DFT results

With DFT-LDA, we obtain for layered NbLiO2 a volume per atom of 9 Å3/atom. In experiments on NbLiO2 (P63/mmc), the volume is 9.66 Å³/atom (diffraction).
Calculations on TiZrN2 (space group P3m1) (+1% biaxial strain in the (0001) plane) with DFT-LDA yield a lattice strain perpendicular to the (0001) planes of -0.879 %.
With r²SCAN+rVV10, we obtain for Cu3Ti-type SnCu3 a density of electronic states g(E) within roughly 0.2 eV on either side of the Fermi level of 0.255 states/eV per atom.
Calculations on HfCrN2 (space group Pmm2) with GGA-PBEsol yield an E_f of -1.1 eV per atom.
Calculations on In3Se2S (space group Cm) (+2% biaxial strain in the (100) plane) with PBE0@PBE yield a calculated minimum direct band gap of 1.510 eV.
With GGA-PBE, we obtain for matlockite-type BaFCl a volume per atom of 24 Å3/atom. In the lab, it shows a volume of 23.25 Å³/atom (diffraction).
Calculations on Al3PAs2 (space group Imm2) with GGA-PBE (remark: doubtful) yield an effective mass of electrons of 0.32 m₀.
With GGA-PBEsol, we obtain for AlGaBN3 (space group P3m1) (at 4.5 GPa) a directional harmonic mean hole mass ⟨1/m_h*⟩⁻¹ of 0.655 m₀.
Calculations on wurtzite GaSb (-0.5% uniaxial strain along [11-20]) with GGA-PBEsol (remark: without LO-TO splitting) yield a highest optical phonon frequency at Γ of 223 1/cm. As measured, unstrained GaSb (zinc blende, F-43m) has a highest zone-centre phonon of 225.6 cm⁻¹ (Raman scattering).
Calculations on SnGe4Si7 (space group Cm) (+1.5% uniaxial strain along [010]) with r²SCAN yield a lattice parameter a of 20.51 Å, a length of lattice vector b of 4.020 Å, a unit-cell parameter c of 6.845 Å, a crystal density of 3.775 g/cm^3, a ⟨d_NN⟩ of 2.393 Å and a shortest Si nearest-neighbour distance of 2.335 Å.
With RPBE, we obtain for a 2D sheet of GeSb2Te4 an EA of 3.8 eV.
With GGA-PBEsol, we obtain for MnSrCO2 (space group Pmmm) (+2% uniaxial strain along [100]) a volume per atom of 11 Å3/atom.
With MEAM (force field), we obtain for rock-salt TiN a polycrystalline shear modulus in the Voigt-Reuss-Hill approximation of 192.5 GPa, a Hill-averaged Young's modulus of 475.4 GPa, an elastic stiffness coefficient c11 of 616.4 GPa, an elastic stiffness coefficient c12 of 140.7 GPa and an elastic stiffness coefficient c44 of 167.0 GPa. In the lab, it shows a shear modulus of 176.2 GPa, a Young's modulus of 350 GPa, a C11 of 625 GPa (cubic), a C12 of 165 GPa (cubic) and a C44 of 163 GPa (cubic).
With GGA-PBEsol, we obtain for Ni9CoFeMn (space group Amm2) a calculated electronic band gap of 0.0 eV.
Calculations on YAg2 (space group Fd-3m) with PET-OMat-S (machine-learned potential) yield an E_f of -0.2 eV per atom. When YAg2 (I4/mmm) is measured, the formation enthalpy is -0.2757 eV/atom (high-temperature direct synthesis calorimetry).
Calculations on Al4NiRu (space group R-3m) with GGA-PBEsol yield a crystal density of 4.700 g/cm^3, a ⟨d_NN⟩ of 2.465 Å, a lattice parameter a of 4.037 Å, a unit-cell parameter c of 20.11 Å and an average of the 10 shortest interatomic distances from the Al site of 2.717 Å.
Calculations on In4Se3S (space group P3m1) with DFT-LDA yield a calculated electronic band gap of 0.2 eV.
Calculations on m-ZrO2 (+3.6% shear strain between [010] and [001]) with GGA-PBEsol (remark: doubtful: the differences between the cells may be largely numerical noise or rounding) yield an effective mass of electrons of 1.65 m₀.
Calculations on Ge4S2SeTe (space group Pm) (Pm order with 22% unlike pairs) with rev-vdW-DF2 yield a calculated electronic band gap of 0.6 eV.
With PBEsol+D3(BJ), we obtain for PbCsCl2Br perovskite (space group P4/mmm) an effective mass of electrons of 0.19 m₀.
With GGA-PBEsol, we obtain for NbCuK2O4 (space group P-6m2) a crystal density of 4.039 g/cm^3, a ⟨d_NN⟩ of 2.082 Å, a lattice parameter a of 3.499 Å, a unit-cell parameter c of 11.58 Å and an average of the 3 shortest interatomic distances from the K site of 2.497 Å.
Calculations on TiWHf2O8 (space group C2/m) (+0.8% biaxial strain in the (010) plane) with GGA-PBE (remark: doubtful) yield a density of electronic states g(E) within roughly 0.4 eV on either side of the Fermi level of 0.526 states/eV per atom.
With r²SCAN, we obtain for bcc Ta a volume per atom of 18 Å3/atom. Measurements on it find a volume of 18.01 Å³/atom (diffraction).
Calculations on NbV2TiO8 (space group Cmmm) with HSE yield a magnetic moment per atom of 0.2 Bohr magnetons per atom.
Calculations on Ga3AlN4 (space group Pm) (+4.5% shear strain between [010] and [001]) with GGA-PBEsol (remark: doubtful) yield a directional harmonic mean hole mass ⟨1/m_h*⟩⁻¹ of 0.535 m₀.
With revTPSS, we obtain for Ba2FeTaO6 (space group P4/mmm) (on the lattice of Ba2ScTaO6) a magnetic moment per atom of 0.4 Bohr magnetons per atom.
With WC, we obtain for MnSr2O4 (space group I4/mmm) a calculated electronic band gap of 0.5 eV.
With GGA-PBE, we obtain for FeTi2S2Se2 (space group C2/m) a volume per atom of 17 Å3/atom.
With GGA-PBE, we obtain for CaCu5-type Cu5Sr (+1.5% biaxial strain in the (0001) plane) a volume per atom of 17 Å3/atom. As measured, unstrained Cu5Sr (P6/mmm) has a volume of 16.21 Å³/atom (diffraction).
Calculations on AlGaSb2 (space group R3m) (-2% biaxial strain in the (0001) plane) with PET-OMAD-S+D3(BJ) (machine-learned potential) yield a volume per atom of 27 Å3/atom.
Calculations on beta-Sn (space group I4_1/amd) (+2% biaxial strain in the (001) plane) with GFN1-xTB (tight binding) yield a total energy per atom referenced to zero strain of 13.82 meV/atom and a half-trace of the in-plane stress tensor (compression negative) of 4.798 GPa.
With AM05, we obtain for AlPO4 (space group I-4) (+1.2% uniaxial strain along [110]) a total energy per atom referenced to zero strain of 0.236 meV/atom and a longitudinal stress in uniaxial tension (+) or compression (−) of 0.467 GPa.